Computed values

AgCrSeTe (R3m), at 8 GPa
functional: r2SCAN
mean density of states in a window of roughly ±0.2 eV centred on EF: 0.264 states/eV per atom
average electron speed at the Fermi level: 4.592 10⁵ m/s
spin polarization ratio near the Fermi energy: 94.16 %
highest spin moment of any atom: 3.246 μB

LaNiP (P63/mmc)
functional: PBE
net spin moment: 0.00 μB per atom

CdBr2, sheet
functional: HSE06@PBE
theoretical minimum direct energy gap: 4.289 eV

Ga2O6Zn3 (R3m)
functional: PBE
electron effective mass: 0.17 m_0

S2Ta3 (Aem2), biaxially strained by +1.5% in the (100) plane
functional: PBE
longest S–X distance (X = first-shell neighbor): 2.545 Å
relative change in the (100) interplanar spacing: -0.720 %

NRu2 (R-3m), strained +1.8% in shear between [0001] and [1-100]
functional: PW91
mean density of states in a window of roughly ±0.2 eV centred on EF: 1.090 states/eV per atom
average electron speed at the Fermi level: 4.238 10⁵ m/s
E_strained − E_unstrained: 0.439 meV per atom
stress in shear: 0.715 GPa

Hf2NbO6 (P-3m1), biaxially strained by -3% in the (0001) plane
functional: PBEsol
volume per atom: 10.2 Å³ per atom

Br2ClK3 (P-6m2), P-6m2 ordering, 38% unlike pairs
functional: PET-OMAD-S (machine-learned potential)
volume per atom: 33.6 Å³ per atom

cubic calcium hafnium oxide, at p = 2 GPa
functional: HSE06@PBE
theoretical VBM–CBM gap: 5.35 eV

MoN2W (Pmm2)
functional: PBE+SOC
theoretical VBM–CBM gap: 0.00 eV

YNbO4 (yttrium orthoniobate) (P-4m2)
functional: PBEsol
remark: without LO-TO splitting
highest-frequency Γ mode without LO–TO splitting: 647 cm^-1
measured: YNbO4 (M fergusonite (monoclinic), C2/c): highest zone-centre phonon 815 cm⁻¹ (powder, Raman-active modes only, Raman spectroscopy)

Al2PSb (R3m)
functional: r2SCAN+rVV10
volume per atom: 24.6 Å³ per atom

Al4N3P (P-43m)
functional: PBEsol
remark: doubtful
Hill-averaged shear modulus GH: 79.31 GPa
modulus of elasticity (Hill average): 203.4 GPa
elastic tensor component C11: 222.5 GPa
elastic tensor component C12: 122.5 GPa
elastic tensor component C44: 108.1 GPa
νH: 0.282

WS2 (tungsten disulphide), two-dimensional crystal, both in-plane lattice constants changed by -1%
functional: PBE
ionisation energy: 5.67 eV

BrCl2Na3 (Immm)
functional: SCAN
theoretical VBM–CBM gap: 5.13 eV

α-BiB3O6 (C2)
functional: PBEsol
ΔHf: -2.23 eV per atom

O4TiW (Cmmm), strained +1.5% in shear between [010] and [100]
functional: r2SCAN+D3(BJ)-ATM
mean density of states in a window of roughly ±0.2 eV centred on EF: 0.578 states/eV per atom

Ge2SiSn (Pm), biaxially strained by -0.75% in the (100) plane
functional: PW91
mean density of states in a window of roughly ±0.4 eV centred on EF: 0.060 states/eV per atom

CoPd (R-3m)
functional: PBEsol
mean density of states in a window of roughly ±0.2 eV centred on EF: 1.047 states/eV per atom
average electron speed at the Fermi level: 3.652 10⁵ m/s
spin polarization ratio near the Fermi energy: -73.21 %
highest spin moment of any atom: 1.907 μB
measured: Co0.5Pd0.5 (alloy, Fm-3m): ordered moment 1.97 μB (for Co, magnetic diffuse neutron scattering)

BFeNi (Fmmm), biaxially strained by -3% in the (010) plane
functional: SCAN
mean density of states in a window of roughly ±0.2 eV centred on EF: 0.559 states/eV per atom
spin polarization ratio near the Fermi energy: -46.68 %
highest spin moment of any atom: 2.312 μB

O6PbRu2Sr (I-42m), biaxially strained by -1% in the (110) plane
functional: MACE-MPA-0 (machine-learned potential)
volume per atom: 12.6 Å³ per atom

AlCPW (P3m1)
functional: r2SCAN
remark: doubtful: it includes the strain energy of another functional's geometry
ΔHf: 0.16 eV per atom

β-indium(II) selenide (P63/mmc), biaxially strained by +0.8% in the (0001) plane
functional: r2SCAN+D4
lowest optical phonon frequency at Γ (imaginary shown as negative): 16.18 cm^-1

Cu2O (dicopper oxide) (Pn-3m)
functional: PBEsol
cell length a: 4.220 Å
calculated density: 6.322 g/cc
mean nearest-neighbor separation: 1.827 Å
measured: a = 4.26 Å (cubic), density 6.1 g/cm³